Computed values

With r2SCAN, we obtain for K4BaBi2 [R-3m] a volume of 43.1 Å³ per atom.
Calculations on rhombohedral lead(II) zirconate [R3c] with r2SCAN yield a volume of 14.6 Å³ per atom. As measured, PbZrO3 (Pbam) has a volume of 14.27 Å³/atom (100 K, diffraction).
Calculations on the zirconium aluminum carbide Zr$_{3}$Al$_{2}$C$_{4}$ [R$\bar{3}$m] with r2SCAN+rVV10 yield a volume of 12.4 Å³ per atom.
With r2SCAN, we obtain for K$_{2}$BeSiS$_{4}$ [C2] a volume of 24.4 Å³ per atom.
Calculations on cubic perovskite CaMoO3 [Pm-3m] with r2SCAN yield a volume of 12.2 Å³ per atom. Experimentally, CaMoO3 (Pnma) has a volume of 11.84 Å³/atom (diffraction).
Calculations on the calcium aluminum vanadium oxide Ca$_{2}$AlVO$_{6}$ [P2$_{1}$/c] with r2SCANh yield a volume of 10.2 Å³ per atom.
With PBEsol, we obtain for BaPtBi intermetallic [P2$_{1}$3] a volume of 31.4 Å³ per atom.
With r2SCAN+rVV10, we obtain for 3R-molybdenum(IV) selenide a volume of 20.6 Å³ per atom.
With r2SCAN, we obtain for LiZn3 [P63/mmc] a volume of 13.8 Å³ per atom.
Calculations on the magnesium beryllium arsenide MgBe$_{2}$As$_{2}$ [P$\bar{3}$m1] with r2SCAN yield a volume of 15.9 Å³ per atom.
Calculations on SrPd intermetallic [Fm$\bar{3}$m] with r2SCAN yield a volume of 29.2 Å³ per atom.
With r2SCAN+rVV10, we obtain for rubidium germanium tribromide (RbGeBr$_{3}$) [P2$_{1}$] a volume of 33.9 Å³ per atom. Experimentally, RbGeBr3 (Pna21) has a volume of 34.80 Å³/atom (diffraction).
With r2SCAN, we obtain for KBaNbO4 [Pna21] a volume of 18.8 Å³ per atom.
Calculations on BaNiO2 [Cmcm] with r2SCAN yield a volume of 17.3 Å³ per atom. Experiment gives BaNiO2 (Cmcm) a volume of 15.58 Å³/atom (diffraction).
Calculations on Ga$_{3}$Al$_{2}$SbAs$_{4}$ [Cm] with r2SCAN+rVV10 yield a volume of 23.7 Å³ per atom.
Calculations on NaMgPb intermetallic [P$\bar{6}$2m] with r2SCAN yield a volume of 26.0 Å³ per atom.
Calculations on Cd$_{2}$SiS$_{4}$ [I$\bar{4}$] with r2SCAN yield a volume of 23.2 Å³ per atom.
With r2SCAN+U, we obtain for the thallium iron fluoride Tl$_{3}$FeF$_{6}$ [Fm$\bar{3}$m] a volume of 18.6 Å³ per atom.
With r2SCAN, we obtain for CaPtIn2 [Cmcm] a volume of 22.7 Å³ per atom.
With HSE06, we obtain for the lithium zinc beryllium nitride Li$_{7}$Zn$_{6}$BeN$_{7}$ [R3] a volume of 9.2 Å³ per atom.
Calculations on LiAlP$_{2}$S$_{6}$ [P$\bar{3}$1c] with r2SCAN+rVV10 yield a volume of 19.6 Å³ per atom.
Calculations on the barium rhodium silicide BaRhSi$_{3}$ [I4mm] with r2SCAN yield a volume of 19.4 Å³ per atom.
Calculations on the strontium palladium cadmium arsenide Sr$_{3}$Pd$_{3}$CdAs$_{4}$ [Pmmm] with r2SCAN yield a volume of 22.4 Å³ per atom.
Calculations on caesium uranyl chloride (Cs$_{2}$UO$_{2}$Cl$_{4}$) [C2/m] with r2SCAN yield a volume of 29.7 Å³ per atom. As measured, it has a volume of 28.58 Å³/atom (100 K, diffraction).
With HSE06, we obtain for caustic soda (NaOH) [Pbcm] a volume of 9.7 Å³ per atom. Experiment gives NaOH (P21/m) a volume of 10.98 Å³/atom (diffraction).
Calculations on LiIr2B [Fm-3m] with PBE yield a volume of 10.7 Å³ per atom.
Calculations on the silver scandium oxide AgScO$_{2}$ [P6$_{3}$/mmc] with r2SCAN+rVV10 yield a volume of 13.6 Å³ per atom.
With r2SCAN, we obtain for ZnAlSbTe [Cm] a volume of 29.1 Å³ per atom.
Calculations on NaMg4AlP4 [C2/m] (no spin) with r2SCAN yield a volume of 20.2 Å³ per atom.
With r2SCAN+rVV10, we obtain for IrIBr2 [C2/m] a volume of 28.3 Å³ per atom.
Calculations on GaRhO3 [C2/m] with r2SCAN yield a volume of 11.0 Å³ per atom.
With PBE, we obtain for the lithium magnesium iridium silicide Li$_{2}$MgIrSi [R3m] a volume of 14.4 Å³ per atom.